First-principles data

According to DFT (PBE), ordered InAs₀.₅P₀.₅ [P4̄m2, no. 115] (remark: without LO-TO splitting) has a highest-frequency Γ mode without LO–TO splitting of 278 cm⁻¹. At the DFT (r2SCAN) level, Cu2ScAlO4 [P-3m1] (remark: without LO-TO splitting) shows a highest-frequency Γ mode without LO–TO splitting of 771 cm⁻¹. Measurements on HfO2 (P21/c) at ambient pressure find a highest zone-centre phonon of 773 cm⁻¹ (Raman scattering). At the PET-OMat-S+D3(BJ) (machine-learned potential) level, t-hafnium oxide (at 12 gigapascals) (remark: without LO-TO splitting) shows a highest-frequency Γ mode without LO–TO splitting of 709 cm⁻¹. According to PET-MAD-S 1.6 (machine-learned potential), KSc₂AgSe₄ [P2/m, no. 10] (remark: without LO-TO splitting) has a highest-frequency Γ mode without LO–TO splitting of 298 cm⁻¹. According to PBE+D3(BJ), 1T-HfSe2 [P-3m1] (-1% biaxial strain in the (0001) plane) (remark: without LO-TO splitting) has a highest-frequency Γ mode without LO–TO splitting of 225 cm⁻¹. At the DFT (PBEsol) level, YScGaN₃ [P3m1, no. 156] (remark: without LO-TO splitting) shows a highest-frequency Γ mode without LO–TO splitting of 612 cm⁻¹. At the DFT (r2SCAN) level, LuAP [R3̄c, no. 167] (remark: without LO-TO splitting) shows a highest-frequency Γ mode without LO–TO splitting of 781 cm⁻¹. Experimentally, BiSbO4 (C2/c) has a highest zone-centre phonon of 783 cm⁻¹ (powder, Raman). According to PBE+D4, bismuth antimonate [P2₁/c, no. 14] (remark: without LO-TO splitting) has a highest-frequency Γ mode without LO–TO splitting of 705 cm⁻¹.